First-principles data

TaAu5 (P4/mmm, tetragonal) was studied in PET-OMAD-S (machine-learned potential), where its shear modulus (Hill average) equals 31.03 GPa, its Young's modulus (Hill average) equals 87.74 GPa, its elastic constant C11 equals 200.4 GPa, its elastic constant C12 equals 145.2 GPa, its elastic constant C13 equals 159.3 GPa and its elastic constant C33 equals 196.0 GPa.

YVO4 (I41/amd) was studied in PET-OMat-S+D3(BJ) (machine-learned potential), where its shear modulus (Hill average) equals 48.06 GPa, its Young's modulus (Hill average) equals 128.5 GPa, its elastic constant C11 equals 235.3 GPa, its elastic constant C12 equals 51.78 GPa, its elastic constant C13 equals 83.33 GPa and its elastic constant C33 equals 292.2 GPa. Measurements on it find a Young's modulus of 133 GPa, a C11 of 244.5 GPa (zircon, 300 K, ultrasonic), a C12 of 48.9 GPa, a C13 of 81.2 GPa and a C33 of 313.7 GPa (zircon, 300 K, ultrasonic).

Sc4Au3Sn (R-3m, rhombohedral) was studied in PET-MAD-S 1.6 (machine-learned potential), where its shear modulus (Hill average) equals 27.22 GPa, its Young's modulus (Hill average) equals 74.12 GPa, its elastic constant C11 equals 135.6 GPa, its elastic constant C12 equals 77.66 GPa, its elastic constant C13 equals 61.59 GPa and its elastic constant C33 equals 131.0 GPa.

Within EAM (force field), Ag5Cu2 (R-3m) is found to have a shear modulus (Hill average) of 32.56 GPa, a Young's modulus (Hill average) of 88.95 GPa, an elastic constant C11 of 167.1 GPa, an elastic constant C12 of 87.65 GPa, an elastic constant C13 of 78.01 GPa and an elastic constant C33 of 172.2 GPa.

Zr8Si (I4/mmm, tetragonal) was studied in PET-OMat-S (machine-learned potential), where its shear modulus (Hill average) equals 32.66 GPa, its Young's modulus (Hill average) equals 87.86 GPa, its elastic constant C11 equals 135.9 GPa, its elastic constant C12 equals 73.23 GPa, its elastic constant C13 equals 80.87 GPa and its elastic constant C33 equals 111.6 GPa.

ZrGeO4 (I41/a) was studied in DFT-r2SCAN, where its shear modulus (Hill average) equals 98.05 GPa, its Young's modulus (Hill average) equals 257.3 GPa, its elastic constant C11 equals 420.8 GPa, its elastic constant C12 equals 179.7 GPa, its elastic constant C13 equals 140.1 GPa and its elastic constant C33 equals 320.9 GPa.

ordered In0.875Ga0.125Se (Cm, monoclinic) was studied in rVV10, where its shear modulus (Hill average) equals 14.28 GPa, its Young's modulus (Hill average) equals 36.69 GPa and its Poisson's ratio (Hill average) equals 0.285.

Ba4ZnCuH12 (Cmmm) was studied in MACE-MPA-0 (machine-learned potential), where its shear modulus (Hill average) equals 23.51 GPa, its Young's modulus (Hill average) equals 59.05 GPa, its highest zone-centre vibration of the computed cell equals 1527 cm⁻¹, its Poisson's ratio (Hill average) equals 0.256, its longitudinal speed of sound in a polycrystal equals 3.962 km/s and its transverse speed of sound in a polycrystal equals 2.269 km/s.

Within PET-OMat-S (machine-learned potential), Ca3Zn2Si4 (C2/m) is found to have a shear modulus (Hill average) of 41.66 GPa, a Young's modulus (Hill average) of 100.4 GPa, a Poisson's ratio (Hill average) of 0.205, a longitudinal speed of sound in a polycrystal of 5.966 km/s, a transverse speed of sound in a polycrystal of 3.635 km/s and an elastic Debye temperature of 431.5 K.

Within MACE-MPA-0 (machine-learned potential), AuInBi (P3m1, trigonal) is found to have a shear modulus (Hill average) of 12.08 GPa, a Young's modulus (Hill average) of 33.69 GPa, an elastic constant C11 of 67.89 GPa, an elastic constant C12 of 43.21 GPa, an elastic constant C13 of 47.87 GPa and an elastic constant C33 of 66.12 GPa.

Within MACE-MPA-0+D3(BJ) (machine-learned potential), Hf5Zr3N8O4 (Imm2, orthorhombic) is found to have a shear modulus (Hill average) of 30.21 GPa, a Young's modulus (Hill average) of 84.21 GPa, a highest zone-centre vibration of the computed cell of 753.1 cm⁻¹, an energy of mixing from Hf2N2O and Zr2N2O in the I4/mmm structure of -7.317 meV/atom, a Poisson's ratio (Hill average) of 0.394 and a longitudinal speed of sound in a polycrystal of 5.198 km/s.

WMo4Ni (P-1, triclinic) was studied in EAM (force field), where its shear modulus (Hill average) equals 108.2 GPa, its Young's modulus (Hill average) equals 280.0 GPa, its Poisson's ratio (Hill average) equals 0.294, its longitudinal speed of sound in a polycrystal equals 5.709 km/s, its transverse speed of sound in a polycrystal equals 3.082 km/s and its elastic Debye temperature equals 413.3 K.

Within PET-OMat-S (machine-learned potential), CrIr2Rh (Ama2, orthorhombic) is found to have a shear modulus (Hill average) of 150.0 GPa, a Young's modulus (Hill average) of 380.9 GPa, a Poisson's ratio (Hill average) of 0.269, a longitudinal speed of sound in a polycrystal of 5.383 km/s, a transverse speed of sound in a polycrystal of 3.025 km/s and an elastic Debye temperature of 419.3 K.

Within PET-MAD-S 1.6+D3(BJ) (machine-learned potential), GeSSe (P21/c, monoclinic) is found to have a shear modulus (Hill average) of 9.06 GPa, a Young's modulus (Hill average) of 22.86 GPa and a Poisson's ratio (Hill average) of 0.262.

Within DFT-PBEsol, TlHClBr (Cm) is found to have a shear modulus (Hill average) of 0.78 GPa, a Young's modulus (Hill average) of 2.30 GPa, a Poisson's ratio (Hill average) of 0.465, a longitudinal speed of sound in a polycrystal of 1.765 km/s and a transverse speed of sound in a polycrystal of 0.452 km/s.

Within PET-MAD-S 1.6+D3(BJ) (machine-learned potential), Ag2In2Te3Se (C2, monoclinic) is found to have a shear modulus (Hill average) of 11.77 GPa, a Young's modulus (Hill average) of 32.41 GPa, a highest zone-centre vibration of the computed cell of 193.4 cm⁻¹, an energy of mixing from AgInTe2 and AgInSe2 in the I-42d structure of 4.696 meV/atom, a Poisson's ratio (Hill average) of 0.376 and a longitudinal speed of sound in a polycrystal of 3.165 km/s.